formula; space group; system; method; remark; result; experiment
Ba2CuAuAs2; C2/m; -; DFT (PBEsol); -; "unit-cell edge length a 19.75 angstrom; cell parameter along the b axis 4.399 angstrom; length of lattice vector c 7.630 angstrom; volumetric mass density 7.440 g/cm³; average nearest-neighbour interatomic distance 2.787 angstrom; angle β between the conventional lattice vectors a and c 112.7 °"; -
V2NbGa2; P4/mbm; -; HSEsol; -; volume 14 Å3/atom; -
V₂MgO₅; Cmcm, #63; under an applied pressure of 3 GPa; SevenNet-l3i5 (machine-learned potential); -; volume 13 Å3/atom; -
In₃Ag₄; I4mm, #107; -; DFT (PBEsol); doubtful; DOS near E_F (about ±0.2 eV) 0.347 states/eV per atom; -
Ni₂La₃S₆; I4/mmm, #139; (001) biaxial strain, ε = -2.4%; DFT (PBEsol); -; volume 20 Å3/atom; -
Ag₅Hf; P4/mmm, #123; -; DFT (LDA); -; theoretical E_g 0.0 eV; -
TiFeBiSrO₆; R3, #146; -; DFT (PBEsol); not the ground state; "elastic tensor component C44 45.34 GPa; highest spin moment of any atom 3.812 μB; Poisson's ratio (Voigt–Reuss–Hill average) 0.308; polycrystalline P-wave velocity 5.365 km/s; speed of sound (shear waves, polycrystal) 2.827 km/s; Debye characteristic temperature from elastic data 409.3 K"; -
VLaSrO₄; I4mm, #107; -; PBEsol+DMFT; -; "long-time d-shell moment in the paramagnet (maximum over sites) 1.870 μB; maximum short-time (τ = 0) d-shell moment 2.126 μB"; -
Al₅Ni₃PtCo; I4mm, #107; (001) biaxial strain, ε = +3%; CHGNet 0.3.0 (machine-learned potential); -; volume 13 Å3/atom; -
LiNi5; P-62m; -; MS-PBEl; doubtful: it includes the strain energy of another functional's geometry; formation energy 0.1 eV/atom; -
trinickel aluminide; Cmmm, #65; -; DFT (r2SCAN); -; DOS near E_F (about ±0.2 eV) 0.812 states/eV per atom; -
BiOF; R-3m; -; DFT (PBEsol); -; "volumetric mass density 8.825 g/cm³; average nearest-neighbour interatomic distance 2.325 angstrom; unit-cell edge length a 3.967 angstrom; length of lattice vector c 20.21 angstrom; mean Bi-site bond distance (CN = 8) 2.465 angstrom"; BiOF (zavaritskite, P4/nmm): density = 9.21 g/cm³ (from X-ray cell)
CS₁₄; R-3m, #166; (0001) biaxial strain, ε = +3%; r2SCAN+D3(BJ); -; volume 27 Å3/atom; unstrained CS14 (R-3m): volume = 25.30 Å³/atom (diffraction)
RuLaCa₂O₆; P-1, #2; -; MACE-MPA-0+D3(BJ) (machine-learned potential); doubtful; bulk modulus B_0 129 GPa; -
Ni₂Co; C2/m, #12; -; EAM (force field); -; volume 11 Å3/atom; -
Ga₄SeS₃; C2/m, #12; C2/m ordering, 50% unlike pairs; HSE06+D3; -; "volumetric mass density 4.125 g/cm³; average nearest-neighbour interatomic distance 2.347 angstrom; unit-cell edge length a 12.59 angstrom; cell parameter along the b axis 7.270 angstrom; length of lattice vector c 8.258 angstrom; angle β between the conventional lattice vectors a and c 104.7 °"; -